optPBE-vdW gives PbCd3Se3Te [Pmm2, orthorhombic] (ε_biax = -1.5% in the (010) plane) a cell volume per atom of 34 Å³/atom.
MS-PBEl predicts that V3Te [Pm-3n, cubic] has a cell volume per atom of 15 Å³/atom.
MACE-MPA-0 (machine-learned potential) predicts that Mn3FeNi2Ge2 [Fmmm, orthorhombic] has a cell volume per atom of 12 Å³/atom.
HSE06 predicts that Mg2Y6Ga3Si [I4mm, tetragonal] has a cell volume per atom of 24 Å³/atom.
r2SCAN+D3(BJ) predicts that orpiment (As2S3) has a cell volume per atom of 24 Å³/atom. As measured, As2S3 (P21/c) has a volume of 23.14 Å³/atom (diffraction).
GGA-PBEsol gives Cu3Ga3SiSe8 [P-4, tetragonal] a cell volume per atom of 22 Å³/atom.
HISS predicts that PdAg [Fddd, orthorhombic] has a cell volume per atom of 16 Å³/atom.
PET-OMat-S (machine-learned potential) gives SrMoF6 [R-3] a cell volume per atom of 22 Å³/atom.
OFR2 gives Ba3Pt2AuAs3 [R32, rhombohedral] a cell volume per atom of 26 Å³/atom.
LDA gives TaNb2MoP4 [Pmm2, orthorhombic] a cell volume per atom of 15 Å³/atom.
GGA-PBEsol predicts that Hf3Cu2Ag [Cmm2] has a cell volume per atom of 17 Å³/atom.
GFN1-xTB (tight binding) gives Ga3AlP2As2 [R3m, rhombohedral] (ε_biax = +1% in the (11-20) plane) a cell volume per atom of 23 Å³/atom.
SevenNet-0 (machine-learned potential) gives LiNaZnS2 [C2/c, monoclinic] a cell volume per atom of 22 Å³/atom.
HISS predicts that HfNbC2 [P-6m2] has a cell volume per atom of 14 Å³/atom.
WC predicts that In2NbVO8 [P2, monoclinic] has a cell volume per atom of 12 Å³/atom.
HSE06 gives GaB2NAs2 [P3m1, trigonal] (under 6 GPa pressure) a cell volume per atom of 13 Å³/atom.